PBE+U predicts that AgFeCrF6 (P42nm) has a maximum site-projected spin moment of 3.790 μB.
WC gives Zn2PH (P-6m2) (at 6 GPa) a density of electronic states g(E) within roughly 0.2 eV on either side of the Fermi level of 0.073 states/eV per atom.
DFT (PBEsol) predicts that TaAs (P-6m2) (remark: without LO-TO splitting) has an ω_max(Γ) of 250 cm-1. When TaAs (non-centrosymmetric body-centred tetragonal, I41md) is measured, the highest zone-centre phonon is 260.9 cm⁻¹ (single crystal, 300 K, polarized Raman scattering).
PET-OMAD-S (machine-learned potential) predicts that ordered W0.6Mo0.4Si2 (C2/m) has an enthalpy of formation of -0.5 eV/atom.
DFT (r2SCAN) predicts that Hf3Sn3N8 (P-6) has a bulk elastic modulus of 128 GPa.
PET-OMat-S+D3(BJ) (machine-learned potential) gives Si2N2O (Cmc2_1) (+2% uniaxial strain along [001], other dimensions held) an E_strained − E_unstrained of 4.458 meV/atom and a tension-positive uniaxial stress of 6.035 GPa.
DFT (PBEsol) gives ordered CdS0.25Te0.75 (Pmm2) a softest optical mode frequency at q = 0 (negative if unstable) of 33.17 cm-1.
HSE06@PBE gives defect chalcopyrite CdGa2Te4 (I-4) a calculated band gap Eg of 1.7 eV.